Simulation summary

Calculations on hexagonal SiO2 (silicon(IV) oxide) (P6_322, hexagonal) with PBE yield a computed minimum direct energy gap of 5.478 eV. Experimentally, SiO2 (P42/mnm) has an optical gap of 8.75 eV (single crystal, 290 K, optical absorption threshold).
Calculations on monoclinic Cd4SSe2Te (Cm, monoclinic) with HSE03 yield a computed minimum direct energy gap of 1.134 eV.